rock-salt DySb: calculated and measured properties

Volume. Calculations give 29.27 Å³/atom with r2SCAN+rVV10 and 29.59 Å³/atom with r²SCAN. Measurements give 29.12 Å³/atom (diffraction).